First-principles data

1. Be2Zn3S3Te2 (R3m), +1.8% shear strain between [0001] and [1-100]: DFT-r2SCAN calculated band gap 1.11 eV
2. BiSF (P63mc): BEEF-vdW formation energy -1.35 eV per atom
3. body-centered cubic nickel: PBEsol+SOC D(E) averaged from about 0.2 eV below to about 0.2 eV above EF 1.849 states/eV per atom, maximum spin magnetic moment on a single atom 0.506 μ_B, magnitude of the largest atomic orbital magnetic moment 0.037 μ_B [measured: Ni (Fm-3m): ordered moment 0.6 μB (for Ni, reduced to saturation at 0 K)]
4. titanium dioxide-B, +0.5% uniaxial strain along [100]: DFT-PBEsol atomic volume 11.9 A^3/atom [measured: unstrained TiO2 (P42/mnm): volume 10.38 Å³/atom (diffraction)]
5. CsKOsO4 (I-4), on the lattice of CsRbOsO4: DFT-r2SCAN Hill-averaged shear modulus GH 3.86 GPa, VRH Young's modulus 10.53 GPa, C11 24.72 GPa, C12 8.65 GPa, C13 8.35 GPa
6. Sr2Pd4ZnSi3 (P-4m2): OFR2 D(E) averaged from about 0.2 eV below to about 0.2 eV above EF 0.505 states/eV per atom
7. Mn5Fe (Amm2): optB86b-vdW D(E) averaged from about 0.2 eV below to about 0.2 eV above EF 1.276 states/eV per atom
8. Ag7Zr6F31 (R-3): DFT-HSE06 calculated lowest direct band-gap energy E_dir 4.938 eV
9. Li3TaS3Te (R3m): DFT-PBEsol (remark: without LO-TO splitting) top zone-centre optical mode 452 cm⁻¹
10. CoRhAu (P4/nmm): PBEsol+SOC D(E) averaged from about 0.2 eV below to about 0.2 eV above EF 1.318 states/eV per atom, maximum spin magnetic moment on a single atom 1.701 μ_B, magnitude of the largest atomic orbital magnetic moment 0.062 μ_B
11. rhombohedral lanthanum gallate (R-3c), at 4.5 GPa: MS1 atomic volume 11.6 A^3/atom [measured: LaGaO3 (R-3c) at ambient pressure: volume 11.91 Å³/atom (diffraction)]
12. Ti3Mo2Ru5 (P4/mmm): MACE-MPA-0 (machine-learned potential) atomic volume 14.7 A^3/atom